Computed values

crystal; symmetry; case; theory; remark; result; measured
Se; P3121; +1% uniaxial strain along [11-20]; PBE+D3(BJ); -; calculated band-gap energy 0.48 eV; unstrained Se (P3121): band gap = 1.86 eV
GaAl3O6; R3, No. 146; +1% [11-20] uniaxial strain; GGA-PBEsol; -; volume 8.9 Å^3/atom; -
Cr4CN3; Cmmm, No. 65; -; GGA-PBEsol; -; formation energy from the elements -0.36 eV atom⁻¹; -
Co5AuSn2; Amm2, No. 38; -; GGA-PBEsol; -; net magnetic moment μ 0.58 μ_B/atom; -
TaMo3N4; P2/m, No. 10; +0.75% [001] uniaxial strain; r²SCAN; -; "a 4.941 Å; b 2.879 Å; c lattice constant 5.763 Å; density 10.63 g/cm3; mean NN distance 2.189 Å; shortest center-to-vertex distance in the Ta coordination polyhedron 2.191 Å"; -
PdNi2; Immm, No. 71; +0.75% [001] uniaxial strain; WC; -; net magnetic moment μ 0.59 μ_B/atom; -
Pd2CuSn; P3m1, No. 156; under 8 GPa; r²SCAN; -; volume 15.6 Å^3/atom; -
CrTiCN; R3m; -; revPBE; not the ground state; net magnetic moment μ 0.46 μ_B/atom; -
LaCo2As2; I4/mmm, No. 139; -; SevenNet-l3i5 (machine-learned potential); -; volume 17.4 Å^3/atom; volume = 17.21 Å³/atom (298 K, diffraction)
RuIr; P4/mmm, No. 123; (001) plane strained biaxially by +2.25%, remaining dimensions unchanged; MACE-MPA-0 (machine-learned potential); without LO-TO splitting; top zone-centre optical mode 115 cm-1; -
KMoAl2F6; Fm-3m, No. 225; fixed KMoTl2F6 cell; HSE06@PBE; -; highest spin moment of any atom 2.436 μ_B; -
ScTaFe4; P-6m2; spins ferromagnetic; GGA-PBE; -; "density of states N(E) averaged over approximately E_F ± 0.4 eV 0.983 states/eV per atom; electron spin polarization in an energy window around E_F -6.38 %; highest spin moment of any atom 1.661 μ_B"; ScTaFe4 (alloy, P63/mmc): ordered moment = 0.32 μB (for Fe, 1.5 K, neutron powder diffraction)
InGaAs2; P3m1, No. 156; +1.6% (0001) biaxial strain; GFN1-xTB (tight binding); -; volume 25.8 Å^3/atom; -
alpha-tungsten trioxide; P4/nmm, No. 129; -2% (110) biaxial strain; SevenNet-l3i5 (machine-learned potential); -; "strain energy 19.89 meV/atom; mean in-plane stress σ_∥ (positive = tensile) -11.86 GPa"; -
AgCrZrTe4; P2/m, No. 10; -; r²SCAN; doubtful: it includes the strain energy of another functional's geometry; formation energy from the elements -0.59 eV atom⁻¹; -
siderite (FeCO3); R-3c; spins ferromagnetic; rVV10; doubtful: it includes the strain energy of another functional's geometry; formation energy from the elements -1.31 eV atom⁻¹; FeCO3 (siderite, R-3c): formation enthalpy = -740.57 kJ/mol (298 K)
Ga2TeSe; P3m1, No. 156; -; rev-vdW-DF2; -; "VRH shear modulus G 16.47 GPa; polycrystalline Young's modulus (Hill) 41.04 GPa; C11 75.51 GPa; C12 19.54 GPa; C13 11.99 GPa"; -
Y3TaO7; C2221; -2% uniaxial strain along [010]; GGA-PBEsol; -; calculated E_g^dir 3.725 eV; -
BaSrHf2O6; Fm-3m, No. 225; -3% (001) biaxial strain; PET-OMAD-S (machine-learned potential); -; volume 13.4 Å^3/atom; -
Hg2Zn6S7Se; P3m1; +2% biaxial strain in the (11-20) plane; SevenNet-0 (machine-learned potential); -; "strain energy 5.508 meV/atom; mean in-plane stress σ_∥ (positive = tensile) 1.964 GPa"; -
cubic lead hafnate; Pm-3m, No. 221; -; GGA-PBEsol; -; bulk modulus K 189 GPa; PbHfO3 (orthorhombic perovskite, Pbam): bulk modulus = 142 GPa
TiTa4NbC6; Cm, No. 8; -1.5% [010] uniaxial strain; PET-OMAD-S (machine-learned potential); -; "strain energy 2.853 meV/atom; tension-positive uniaxial stress -5.579 GPa"; -
Na2NiCoAs2; P-4m2, No. 115; -; GGA-PBE; -; net magnetic moment μ 0.28 μ_B/atom; -
ScFeAl; Amm2, No. 38; -; GGA-PBE; -; "a 8.357 Å; b 5.195 Å; c lattice constant 8.837 Å"; -